First-principles data

Ni2Cu2Al3(001) surface (C2/m), 17.6 Å thick / PBE / workfunction 4.4 eV
PdAu(110) surface (P4/nmm), 4.0 Å thick / PBE / workfunction 5.3 eV
MgAg3(100) surface (I4/mmm), 8.1 Å thick / r2SCAN / workfunction 4.0 eV
LiCdPtSn(110) surface (F-43m), 6.9 Å thick / PBEsol / workfunction 4.3 eV
B2 PdCu(110) surface (Pm-3m), 14.7 Å thick / LDA / workfunction 5.4 eV
SnGe(11-20) surface (P6_3/mmc), 4.1 Å thick / PBE / workfunction 4.6 eV
CrPtTe2(10-10) surface (P-3m1), 10.9 Å thick / PBE / workfunction 4.6 eV
Pd2Ni3, (100)-cut slab, approx. thickness: 7 Å, orientation: {211} (parent cubic basis), substitution: In for outermost Pd / PBE / workfunction 4.2 eV
L10 NiFe(110) surface, 10.5 Å thick / PBE / workfunction 4.4 eV
CoB (Pnma), (100) surface, 10.2 Å film / PBEsol / workfunction 4.4 eV
PdAg3(11-20) surface (P-6m2), 5.6 Å thick / PBEsol / workfunction 4.4 eV
HfWC (P3m1), (11-20) surface, 7.7 Å film / r2SCAN / workfunction 3.5 eV
CsCl-type nickel monoaluminide(110) surface, 16.2 Å thick / AM05 / workfunction 4.6 eV [experiment: work function = 4.81 eV (CsCl structure (B2), (110) face, photoemission low-energy cutoff)]
TaNbRu2 (P4/mmm), (110) surface, 6.5 Å film / PBEsol / workfunction 4.9 eV
NbN (niobium mononitride), (11-20)-cut slab, approx. thickness 9 Å, Al instead of the outermost Nb / LDA / workfunction 3.8 eV
VC (P-6m2), (11-20) surface, 8.4 Å film / PBEsol / workfunction 3.9 eV [experiment: VC (Fm-3m): work function = 3.85 eV (298 K)]
graphite (carbon) (P6_3/mmc), two-dimensional crystal, 4-layer slab / LAK (remark: doubtful) / workfunction 4.3 eV [experiment: C (P63/mmc): work function = 4.8 eV (film, 7 layers, Kelvin probe force microscopy in ultra-high vacuum)]
Ni2GeSi (Pmc21), (010) surface, 17.2 Å film / RPBE / workfunction 3.9 eV
Mn3Sn (P63/mmc), (0001) surface, 6.4 Å film / PBEsol / workfunction 4.5 eV
PdTe2 (palladium ditelluride) (Pa-3), (001) facet, 9.8 Å thick / PBE / workfunction 4.5 eV
ZrSSe, neutral S vacancy defect (VS) in a sheet, 36-atom supercell / PBEsol / workfunction 5.0 eV
NiRu(110) surface (P4/mmm), 10.9 Å thick / r2SCAN / workfunction 4.9 eV
Nb2CS2, two-dimensional crystal / r2SCAN / workfunction 5.8 eV
NbVAsP (Imm2), (100) surface, 10.0 Å film / PBE / workfunction 4.6 eV
VMoC(100) surface (I-4m2), 4.2 Å thick / r2SCAN / workfunction 4.1 eV
L21 Co2FeAl(110) surface, 4.0 Å thick / PBEsol / workfunction 4.8 eV
orthorhombic PtSi (Pnma), (010) surface, 3.6 Å film / optB88-vdW / workfunction 5.3 eV [experiment: PtSi (Pnma): work function = 4.97 eV]
GeSSe, substitutional In on the Ge site (InGe) (next to 2 S and 4 Se) in a sheet, 1-in-16 replacement / r²SCAN+D3(BJ)-ATM / workfunction 6.1 eV
FeCoB2 (Pmc21), (010) surface, 11.8 Å film / LDA / workfunction 5.0 eV
C16 Zr2Ni (I4/mcm), (101) surface, 4.0 Å film / PBEsol / workfunction 3.6 eV
TiTaSi4(110) surface (F222), 4.1 Å thick / PBEsol / workfunction 3.9 eV
AuGa(100) surface (Pnma), 6.2 Å thick / LDA / workfunction 4.7 eV